DFT results

Formula  Space group  System  measured  Method  Average volume per atom [Å^3/atom]
AgO  P4₂/mmc  -0.75% (001) biaxial strain  unstrained AgO (C2/c): volume 13.31 Å³/atom (diffraction)  r2SCAN  14.4